Simulation summary

With DFT-r2SCAN, we obtain for interstitial H in Sr2ZrGeO6 in I4/m an Eb of one added H atom of -3.17 eV, a relaxation volume of one H interstitial of 3.9 Å3 and a net spin moment change of the simulation cell after inserting one hydrogen atom of 1 μ_B.
With DFT-r2SCAN, we obtain for the (21-30) surface of Na6WN4 in P63mc a specific surface energy of 0.6 J/m^2.
With a Pourbaix diagram (r2SCAN, with tabulated energies of ions and oxides), we obtain for the yttrium bismuth aluminum oxide YBiAl₂O₆ in P2₁/m, #11 (pH: 7) an aqueous decomposition free energy ΔG_pbx at 1.23 V and pH 7 of 0.08 eV per atom, a fraction of non-O, non-H atoms dissolved or released as gas at pH 7 and 1.23 V of 25 % and a volume of O-bearing solid corrosion products normalized to the volume of material consumed (pH 7, 1.23 V) of 0.9.
Calculations on GdCu8Cd3AlSn3Se4S12 in Pm with DFT-r2SCAN yield an average volume per atom of 22 Å^3/atom.
Calculations on Ca₂GeSiN₄ in I4̄, #82 with r2SCAN+rVV10 yield a ρ of 3.96 g/cc, a formation energy with respect to competing phases of 13 meV/atom and an atomization energy per atom of 5.24 eV per atom.
Calculations on CsSc₄FeIrTe₂ in P4/mmm, #123 with DFT-r2SCAN yield a ρ of 5.59 g/cc, a formation energy with respect to competing phases of 39 meV/atom, an atomization energy per atom of 4.62 eV per atom and an electronic DOS g(EF) of 0.49 per eV per atom.
With DFT-r2SCAN, we obtain for the (11-1) surface of Fe6Ga5 in C2/m a specific surface energy of 1.7 J/m^2.
With DFT-r2SCAN, we obtain for the (1 1 1) surface of intermetallic MgZrCo₄ in F4̄3m, #216 a specific surface energy of 2.1 J/m^2.
Calculations on CsSrRu4As4 in P4/nmm with DFT-r2SCAN yield a formation energy of -0.6 eV per atom.
Calculations on Rb₆BaCa₄Zr₃O₁₄ in C2, #5 with an optimally tuned hybrid (PBE-based, with a spin-orbit correction) yield a theoretical difference between the minimum direct gap and the fundamental gap with the optimally tuned hybrid functional of 0.05 eV.
Calculations on the (101) surface of Ni2Pt in Immm (slab: large) with RPBE yield a H adsorption energy (RPBE) of -0.30 eV, an O adsorption energy (RPBE) of 0.85 eV and a RPBE adsorption energy of H relative to that of O of -1.16 eV.
Calculations on BaRu2Sb2 in I4/mmm with r2SCAN+rVV10 yield a formation energy of -0.5 eV per atom.